Q: What does HISS give for Ga4Zr3HfSb4 (No. 107)?
A: The volume per atom is 21 A^3/atom.

Task: estimate the BEEF-vdW result for PtScMg (No. 63).
Answer: volume per atom 19 A^3/atom

Q: What does vdW-DF-cx give for Au3Sb (No. 139)?
A: The volume per atom is 19 A^3/atom.

Q: What does HSE06 give for AlAu2In (No. 123)?
A: The volume per atom is 18 A^3/atom.

Task: estimate the PBEsol result for NiAs-type CrSe (remark: not the ground state).
Answer: volume per atom 17 A^3/atom
Experimentally, it has a volume of 17.69 Å³/atom (diffraction).

Task: estimate the PBEsol result for Au2Ca (No. 74).
Answer: volume per atom 22 A^3/atom
In the lab, Au2Ca (Imma) shows a volume of 21.88 Å³/atom (diffraction).

Task: estimate the PBEsol result for Ru5Al3 (P-6m2).
Answer: volume per atom 14 A^3/atom

Task: estimate the r2SCAN result for ZnMgNa2STe2 (No. 8).
Answer: volume per atom 27 A^3/atom

Task: estimate the SevenNet-0 (machine-learned potential) result for Ga5As4Sb (No. 160).
Answer: volume per atom 25 A^3/atom

Q: What does PBEsol give for HfBa6O8 (No. 225) (under an applied pressure of 2 GPa)?
A: The volume per atom is 20 A^3/atom.

Task: estimate the r2SCAN+rVV10 result for InNi6Ta (No. 123).
Answer: volume per atom 12 A^3/atom

Q: What does HISS+SOC give for TiHf2Sc6Mg3 (No. 65)?
A: The volume per atom is 23 A^3/atom.

Q: What does optB88-vdW give for AuSr2As (No. 225)?
A: The volume per atom is 28 A^3/atom.

Task: estimate the mBEEF result for InTa3 (No. 123) ((100)-plane biaxial strain: +1.2%).
Answer: volume per atom 18 A^3/atom

Q: What does r2SCAN give for Ga2AlPSb2 (P3m1)?
A: The volume per atom is 26 A^3/atom.

Task: estimate the HISS result for MnNb4 (No. 87) ((001)-plane biaxial strain: +3%).
Answer: volume per atom 17 A^3/atom

Task: estimate the HSEsol result for Pt4NbV3 (I4/mmm).
Answer: volume per atom 14 A^3/atom

Q: What does SevenNet-l3i5 (machine-learned potential) give for Lu2OSeF2 (No. 166)?
A: The volume per atom is 15 A^3/atom.

Task: estimate the rVV10 result for SiGe5P6 (No. 8).
Answer: volume per atom 22 A^3/atom

Q: What does PBEsol+U give for SnZn2Cs2Te4 (No. 12)?
A: The volume per atom is 35 A^3/atom.

Q: What does HSE06 give for Cd5ZnSeS3Te2 (Cm)?
A: The volume per atom is 28 A^3/atom.

Task: estimate the r2SCAN+D3(BJ) result for InAgRb2Cl6 double perovskite.
Answer: volume per atom 28 A^3/atom

Task: estimate the HSE12 result for GaYCO (No. 166).
Answer: volume per atom 14 A^3/atom

Q: What does PBEsol give for CuSrLiF6 (No. 149)?
A: The volume per atom is 13 A^3/atom.